DFT results

| crystal | space group | case | method | calculated energy gap [eV] | measured |
|---|---|---|---|---|---|
| infinite-layer SrCuO2 | - | +2.25% [100] uniaxial strain, lateral dimensions fixed | HSE06 hybrid DFT | 0.0 | unstrained SrCuO2 (Cmcm): band gap = 1.42 eV (single crystal, 300 K, polarized absorption) |
| CsTlIn2I4 | P2/m | - | DFT (PBEsol) | 1.7 | - |